With PET-OMat-S+D3(BJ) (machine-learned potential), we obtain for β-Sn<sub>3</sub>N<sub>4</sub> in No. 176 (under biaxial strain of -1% in the (11-20) plane) a volume of 16.6 Å³ per atom.
With PW91, we obtain for LiCa<sub>2</sub>GaO<sub>4</sub> in No. 123 a volume of 12.4 Å³ per atom.
With PBE+D3(BJ), we obtain for ordered Cd<sub>0.5</sub>Zn<sub>0.5</sub>S in No. 156 (-3.6% [1-100] uniaxial strain) a volume of 22.2 Å³ per atom.
When MgCl2 (R-3m) is measured, the volume is 21.88 Å³/atom (diffraction). Calculations on alpha-MgCl2 in R-3m with MACE-MPA-0+D3(BJ) (machine-learned potential) yield a volume of 21.9 Å³ per atom.
With GGA-PBEsol, we obtain for Ti2BSn in P63/mmc a volume of 15.6 Å³ per atom.
Calculations on TiNb<sub>2</sub>MoN<sub>4</sub> in No. 164 (under biaxial strain of -1% in the (0001) plane) with PET-OMat-S (machine-learned potential) yield a volume of 10.4 Å³ per atom.
With SevenNet-0 (machine-learned potential), we obtain for BaCaTi<sub>2</sub>O<sub>6</sub> in No. 225 (under biaxial strain of -0.75% in the (111) plane) a volume of 12.3 Å³ per atom.
Calculations on Mo<sub>2</sub>Al in No. 139 with PET-OMat-S (machine-learned potential) yield a volume of 15.6 Å³ per atom.
When Pb2CO3Br2 (P4/mbm) at ambient pressure is measured, the volume is 19.67 Å³/atom (diffraction). With GGA-PBEsol, we obtain for phosgenite-type Pb<sub>2</sub>CO<sub>3</sub>Br<sub>2</sub> (at p = 7.5 GPa) a volume of 17.2 Å³ per atom.
With PET-OMat-S (machine-learned potential), we obtain for KTlH<sub>4</sub>N<sub>2</sub> in No. 6 a volume of 15.1 Å³ per atom.
Calculations on Cs2CoF4 in I4/mmm with PBE+U yield a volume of 19.8 Å³ per atom.
With GGA-PBE, we obtain for Sr2NbSnO6 in P4/m a volume of 14.3 Å³ per atom.
In experiments on LiCoPO4 (Pnma), the volume is 10.17 Å³/atom (298 K, diffraction). Calculations on olivine-type LiCoPO<sub>4</sub> with GGA-PBE yield a volume of 10.2 Å³ per atom.
With SCAN, we obtain for hexagonal NbB<sub>2</sub> (+1% [1-100] uniaxial strain) a volume of 9.4 Å³ per atom.
With GGA-PBEsol, we obtain for MnFePd<sub>2</sub> in No. 47 a volume of 13.5 Å³ per atom.
Calculations on LaLuO3 in P-3m1 (at 1.5 GPa) with GGA-PBE yield a volume of 14.4 Å³ per atom.